Computed values

compound  symmetry  system  theory  remark  result  expt.
GeIn  #221  on the lattice of PdIn  r2SCAN  -  electronic DOS in a window of about ±0.2 eV centered on the Fermi energy 0.428 states/eV per atom; mean Fermi speed 14.61 10⁵ m/s  -
vacancy-ordered double perovskite rubidium hexabromostannate  -  -0.5% biaxial strain in the (110) plane  PBE  -  electron band mass 0.38 m_e  -
In₅P₄As  #119  -0.75% biaxial strain in the (001) plane  PBE+D4  -  average volume per atom 26 Å³ per atom  -
NaCrO₂ (sodium chromite)  #12  at 8 GPa  RPBE  -  net magnetic moment μ 0.0 Bohr magnetons per atom  -
GeSn2S3Se3  Cm  -  r²SCAN+rVV10  -  calculated band gap Eg 0.8 eV  -
hafnium zirconium selenide (HfZr₃Se₈)  #164  +1.6% biaxial strain in the (0001) plane  PET-OMat-S+D3(BJ) (machine-learned potential)  -  E_strain 5.109 meV atom⁻¹; mean in-plane stress σ∥ (positive = tensile) 2.028 GPa  -
Ge7Si3  R3m  -  rSCAN  -  average volume per atom 22 Å³ per atom  -
HgMnS2  P3m1  on the lattice of CdMnS2  PBEsol  doubtful  electronic DOS in a window of about ±0.2 eV centered on the Fermi energy 0.047 states/eV per atom; DOS spin polarization near EF 20.25 %  -
rock-salt cesium bromide  #225  -  r2SCAN  without LO-TO splitting  ω_max(Γ) 75 cm^-1  CsBr (Pm-3m): highest zone-centre phonon = 76.39 cm⁻¹ (measured phonon dispersion)
BaMnPAs  #139  at 0.5 GPa  PBEsol  -  volume change -0.869 %  -
calcium zirconium molybdenum oxide (CaZrMoO₆)  #149  -  PBEsol  -  electron band mass 1.97 m_e  -
ThPdSn intermetallic  #216  -  SevenNet-l3i5 (machine-learned potential)  -  average volume per atom 26 Å³ per atom  -
iron nickel phosphide (Fe₃NiP)  #221  -  LDA  -  net magnetic moment μ 1.0 Bohr magnetons per atom  -
tetragonal hafnium oxide  -  -  HSE06@PBE  -  calculated band gap Eg 6.5 eV  HfO2 (phase not stated): band gap = 5.65 eV (300 K)
sodium manganese fluoride (NaMn₅F₁₂)  #65  -  r2SCAN  -  net magnetic moment μ 1.3 Bohr magnetons per atom  -
LiMg14Ti  Amm2  -  PET-OMat-S (machine-learned potential)  -  formation energy per atom 0.0 eV/atom  -
Ti₂MnCN₂  #156  -  MACE-MPA-0 (machine-learned potential)  -  lowest q = 0 optical phonon frequency ν_opt (minus sign if imaginary) 117.5 cm^-1  -
RuMo₂Pd intermetallic  #123  -  AM05  -  electronic DOS in a window of about ±0.4 eV centered on the Fermi energy 1.013 states/eV per atom  -
Eu2ZnAl3  R-3m  -  PBEsol  -  net magnetic moment μ 2.3 Bohr magnetons per atom  -
In7NP3As3  Imm2  -  SevenNet-l3i5+D3(BJ) (machine-learned potential)  -  formation energy per atom -0.1 eV/atom  -
NaMnO₂ (sodium manganese dioxide)  #2  +1% uniaxial strain along [001]  PET-OMat-S (machine-learned potential)  -  average volume per atom 11 Å³ per atom  unstrained NaMnO2 (C2/m): volume = 10.70 Å³/atom (diffraction)
scandium aluminum oxide (ScAl₃O₆)  #146  +1.2% uniaxial strain along [0001]  PBEsol  -  E_strain 1.286 meV atom⁻¹; longitudinal stress in uniaxial tension (+) or compression (−) 3.725 GPa  -
Pb6OSe5  C2/m  -  PBE  -  mean distance between the selenium site and the 6 closest atoms 3.113 Å  -
HfSiO₄ (hafnium silicate)  #216  -2.25% biaxial strain in the (001) plane, other dimensions held  PBE  -  mean nearest-neighbour (NN) spacing 1.659 Å; minimum first-shell coordination distance d_min of Hf 1.907 Å; maximum first-shell bond length around hafnium 1.907 Å  -